compound  space group  system  experimental value  theory  remark  result
Ag$_{4}$Pt  R-3m  -  -  DFT-LDA  -  near-Fermi-level density of states (DOS, window half-width ≈ 0.2 eV) 0.296 states/eV per atom
In2Al5Sb6As  R3m  -  -  TASK  -  optical absorption threshold at 10 per micron 2.640 eV; power reflection coefficient at 589 nm 29.90 %; real part of the complex refractive index at 589 nm 3.411; k (589 nm) 0.076; real part of the complex refractive index at 193 nm 1.201; k (193 nm) 2.532
MnIr2Zn  Fm-3m  -  -  MACE-MPA-0 (machine-learned potential)  not the ground state  Hill shear modulus 90.74 GPa; polycrystalline Young's modulus (Hill) 239.5 GPa; elastic tensor component C$_{11}$ 277.0 GPa; elastic tensor component C$_{12}$ 194.0 GPa; elastic tensor component C$_{44}$ 152.1 GPa; ν$_{H}$ 0.320
C$_{2}$H$_{18}$CdN$_{2}$O$_{12}$S$_{2}$  P-1  -0.8% biaxial strain in the (001) plane  unstrained C2H18CdN2O12S2 (P-1): volume 9.09 Å³/atom (293 K, diffraction)  HSE06+D3  -  atomic volume 9 Å³/atom
LaY$_{2}$B$_{6}$  R-3m  +3% biaxial strain in the (0001) plane  -  mBEEF  -  atomic volume 13 Å³/atom
Nb$_{11}$Ta  Cmmm  -  -  GGA-PBEsol  without LO-TO splitting  top zone-centre optical mode 220 1/cm
YPd$_{4}$Cu$_{2}$Si  R-3m  +1.5% biaxial strain in the (0001) plane, other dimensions held  -  HSE  -  calculated E$_{g}$ 0.0 eV
Sr$_{4}$As$_{2}$ClBr  P1  -  -  MACE-MPA-0 (machine-learned potential)  -  bulk modulus K 28 GPa
SnGeSi4N8  I-4  -  -  GFN1-xTB (tight binding)  -  aggregate shear-wave velocity V$_{S}$ 4.015 km s⁻¹; elastic-constant Debye temperature T$_{D}$ 597.5 K
Li3PSSe3  Cm  -  -  HSE  -  calculated lowest direct bandgap 3.167 eV; harmonic average of the effective mass of holes over crystal directions 1.076 mₑ
CH4  I-43m  at 1 GPa  -  PET-MAD-S 1.6+D3(BJ) (machine-learned potential)  -  lowest zone-center optical phonon frequency (negative if imaginary) 204.5 1/cm
In$_{2}$Ga$_{5}$P$_{6}$Sb  R3m  +1.5% biaxial strain in the (0001) plane  -  PET-OMAD-S (machine-learned potential)  -  ΔE vs. the undeformed cell 4.363 meV per atom; average in-plane stress (tensile positive) 2.030 GPa
Sc$_{2}$FeAl$_{4}$Sn$_{2}$  I4/mmm  -  -  GGA-PBEsol  -  E$_{form}$ -0.5 eV atom⁻¹
YFeB  P4/nmm  +3% biaxial strain in the (001) plane, other dimensions held  -  GGA-PBEsol  -  near-Fermi-level density of states (DOS, window half-width ≈ 0.2 eV) 1.044 states/eV per atom; ΔE vs. the undeformed cell 12.87 meV per atom
Zn$_{3}$Hg$_{3}$Se$_{5}$Te  C2/m  -  -  r²SCAN  -  E$_{form}$ -0.2 eV atom⁻¹
CaIrO3-type Al2O3  Cmcm  -  Al2O3 (amorphous): formation enthalpy -1632 kJ/mol, or -3.383 eV/atom (298 K)  r²SCAN  -  E$_{form}$ -3.1 eV atom⁻¹
ZrSnSe$_{2}$Te$_{2}$  P2/m  -  -  DFT-LDA  -  E$_{form}$ -0.6 eV atom⁻¹
V$_{6}$CrGe  Pm-3  -  -  GGA-PBEsol  -  atomic volume 13 Å³/atom
CdS  P3m1  -  CdS (greenockite, P63mc): band gap 2.4 eV  GGA-PBEsol  -  calculated lowest direct bandgap 1.019 eV
Bi$_{2}$TeO$_{6}$  Cmce  -3% biaxial strain in the (100) plane  -  r²SCAN  doubtful  ΔE vs. the undeformed cell 19.84 meV per atom
Pd2AgSn  P4/mmm  on the lattice of Pd2CuSn  -  PET-OMat-S (machine-learned potential)  -  bulk modulus K 189 GPa
Pt$_{2}$PdNi$_{4}$  C2/m  no spin  -  r²SCAN  -  near-Fermi-level density of states (DOS, window half-width ≈ 0.4 eV) 1.889 states/eV per atom
Ir$_{6}$Cu$_{3}$AlIn$_{2}$  C2/m  -  -  HSE  -  near-Fermi-level density of states (DOS, window half-width ≈ 0.4 eV) 0.755 states/eV per atom
Mn5Ga2Al  I4/mmm  -  -  GGA-PBEsol  not the ground state  lattice constant a 3.771 Å; c-axis length 13.71 Å; calculated density 7.514 g/cm³; nearest-neighbor distance averaged over all atoms 2.530 Å